DFT results

[LDA] monoclinic sodium hydroxide, uniaxial strain ∥ [001]: -1.6%: calculated band gap = 2.66 eV
[LDA] AuAg (Pm-3m): density of states within about 0.2 eV of the Fermi level = 0.282 states/eV per atom, energy relative to the CuPt type structure = 20.91 meV/atom
[PBE] PTO (PbTiO3) (#160): calculated band gap = 2.40 eV
[PET-OMAD-S (machine-learned potential)] PbPS3, atomically thin sheet: formation energy = -0.40 eV per atom
[MEAM (force field)] MnFeNi2 (Pmm2), -1.2% uniaxial strain along [100]: energy relative to the unstrained cell = 1.132 meV/atom, uniaxial stress, positive in tension = -2.672 GPa
[PET-OMAD-S (machine-learned potential)] ordered In0.5Ga0.5N (#156): volume = 13.4 Å³ per atom
[PBEsol] WMoN3F3 (#8): volume = 15.2 Å³ per atom
[LDA] ordered InGa0.5Al0.5O3 (#187), uniaxial strain ∥ [11-20]: +1.5%: volume = 11.0 Å³ per atom
[PBEsol] ordered Cd0.5Zn0.5S0.5Se0.5 (#160), (0001)-plane biaxial strain: -0.5%: lowest optical phonon at the zone centre (negative if imaginary) = 45.03 cm⁻¹
[PBEsol] ordered Sn0.4Ge0.6Se (#12): formation energy = -0.31 eV per atom
[TPSS] niobium selenide Nb2Se5 (#10): calculated band gap = 0.00 eV
[PBE+D3(BJ)] ordered AlSe0.75S0.25 (#156): hole mass (harmonic mean over directions) = 0.463 m_e, shear modulus (Hill average) = 18.71 GPa, Young's modulus (Hill average) = 46.86 GPa, elastic constant C11 = 96.95 GPa, elastic constant C12 = 25.91 GPa
[PET-MAD-S 1.6+D3(BJ) (machine-learned potential)] vacancy-ordered double perovskite cesium hexaiodostannate, (001) biaxial strain, ε∥ = -3%, ε⊥ = 0 (remark: without LO-TO splitting): highest zone-center phonon frequency = 172 cm⁻¹
[GFN1-xTB (tight binding)] ordered Si0.5Ge0.5 (#166), (0001)-plane biaxial strain: -0.5%: lowest optical phonon at the zone centre (negative if imaginary) = 64.38 cm⁻¹
[GFN1-xTB (tight binding)] Al4P3N (#215): shear modulus (Hill average) = 36.69 GPa, Young's modulus (Hill average) = 94.36 GPa, elastic constant C11 = 107.5 GPa, elastic constant C12 = 56.44 GPa, elastic constant C44 = 46.77 GPa
[SevenNet-l3i5 (machine-learned potential)] strontium lead titanium oxide Sr2PbTiO6 (#87): volume = 13.7 Å³ per atom
[PET-OMAD-S (machine-learned potential)] yttrium ruthenium silicide YRu3Si2 (#191), (0001)-plane biaxial strain: -1%: volume = 15.5 Å³ per atom
[PET-MAD-S 1.6 (machine-learned potential)] rock-salt magnesium sulphide (#225): bulk modulus = 82 GPa [experiment: bulk modulus = 78.9 GPa (powder, high-pressure equation of state)]
[CHGNet 0.3.0 (machine-learned potential)] rubidium nickel fluoride (RbNiF3) (#221): shear modulus (Hill average) = 24.88 GPa, Young's modulus (Hill average) = 66.56 GPa, highest zone-centre vibration of the computed cell = 504.2 cm⁻¹, Poisson's ratio (Hill average) = 0.338, longitudinal speed of sound in a polycrystal = 4.638 km/s, transverse speed of sound in a polycrystal = 2.296 km/s
[PBE] WPt (Pmma), -3% biaxial strain in the (100) plane: density of states within about 0.2 eV of the Fermi level = 0.669 states/eV per atom, mean Fermi velocity = 4.064 10⁵ m/s, energy relative to the unstrained cell = 60.01 meV/atom, mean in-plane stress, positive in tension = -22.09 GPa
[PBE] vanadium molybdenum germanide VMoGe4 (#180): volume = 16.6 Å³ per atom
[r2SCAN] titanium orthosilicate (TiSiO4) (#51): volume = 20.3 Å³ per atom
[rev-vdW-DF2] Zn3GeO4 (#160): formation energy = -1.39 eV per atom
[LDA] ordered Pb3SnSe3.5Te0.5 (#6): calculated band gap = 0.00 eV
[LDA] ordered Al0.25In0.75N (#8): mean distance from the Al site to its 4 nearest neighbours = 1.940 Å
[optB88-vdW] Pb4S2SeTe (P2/m), -1.5% biaxial strain in the (001) plane, other dimensions held: energy relative to the unstrained cell = 4.761 meV/atom, mean in-plane stress, positive in tension = -1.775 GPa
[r2SCAN] TiTa2NbC4 (P2/m), -0.75% biaxial strain in the (001) plane: volume = 10.8 Å³ per atom
[SevenNet-0+D3(BJ) (machine-learned potential)] InGaSSe (P-6m2), -3% uniaxial strain along [0001], other dimensions held: energy relative to the unstrained cell = 2.996 meV/atom, uniaxial stress, positive in tension = -1.378 GPa
[PBEsol] Ni-Ag-Cu-Bi compound Ni4AgCuBi2 (#6): volume = 15.6 Å³ per atom
[MACE-MPA-0 (machine-learned potential)] half-Heusler ZrPdSn, (111)-plane biaxial strain: +0.75%: volume = 22.0 Å³ per atom [experiment: unstrained ZrPdSn (F-43m): volume = 21.05 Å³/atom (diffraction)]
[PBE] La2LuAlO6 (R-3), -1.5% biaxial strain in the (0001) plane: strain normal to the (0001) plane = 1.235 %
[PBE] ordered Cd0.25Zn0.75O (#8), uniaxial strain ∥ [100]: +2% (remark: doubtful: the gap is so narrow that the bands may be inverted): hole mass (harmonic mean over directions) = 0.221 m_e